{"formula": "Hf2ZrLiN", "sg": "P4/mmm", "xc": "DFT-PBEsol", "calculated band gap [eV]": 0.00}
{"formula": "Sc3Mn2Zn", "sg": "P4/mmm", "xc": "DFT (LDA)", "formation energy [eV/atom]": -0.03}
{"formula": "chalcopyrite CuAlSe2", "sg": "I-42d", "case": "+2.25% uniaxial strain along [110]", "xc": "DFT (LDA)", "average volume per atom [Å3/atom]": 21.0, "experiment": "unstrained CuAlSe2 (I-42d): volume 21.54 Å³/atom (diffraction)"}
{"formula": "Co2NiPt3Cu6", "sg": "C2/m", "xc": "SevenNet-0 (machine-learned potential)", "bulk modulus B [GPa]": 183}
{"formula": "Ag3InAl6", "sg": "P-3m1", "xc": "DFT-PBEsol", "remark": "doubtful", "DOS within ~0.2 eV of EF [states/eV per atom]": 0.321}
{"formula": "Zr5VAu2", "sg": "P-4m2", "xc": "r2SCAN+D3(BJ)", "remark": "not the ground state", "average volume per atom [Å3/atom]": 19.7}
{"formula": "RbBa2TaO5", "sg": "Immm", "xc": "DFT-r2SCAN", "ρ [g/cm³]": 6.442, "mean NN distance [Å]": 2.276, "lattice constant a [Å]": 4.060, "b [Å]": 6.530, "cell length c [Å]": 12.08, "avg. NN distance at the Ba site (7 neighbors) [Å]": 2.719}
{"formula": "Ta2Nb7", "sg": "C2/m", "case": "+1% biaxial strain in the (100) plane", "xc": "vdW-DF3-opt2", "DOS within ~0.2 eV of EF [states/eV per atom]": 1.494}
{"formula": "bromellite (beryllium monoxide)", "case": "+6.75% shear strain between [1-100] and [11-20]", "xc": "DFT-PBEsol", "remark": "without LO-TO splitting", "ω_max(Γ) [cm-1]": 873, "experiment": "unstrained BeO (bromellite, P63mc): highest zone-centre phonon 1097 cm⁻¹ (Raman)"}
{"formula": "NbW3CN3", "sg": "P3m1", "xc": "DFT-PBEsol", "resistivity ρ at 300 K [μΩ·cm]": 38.1}
{"formula": "Ba2LaTaO6", "sg": "C2/m", "case": "-1% biaxial strain in the (001) plane", "xc": "r2SCAN+D3(BJ)", "average volume per atom [Å3/atom]": 15.9}
{"formula": "TlKHgTe", "sg": "F-43m", "xc": "DFT-HSE06", "calculated band gap [eV]": 1.73}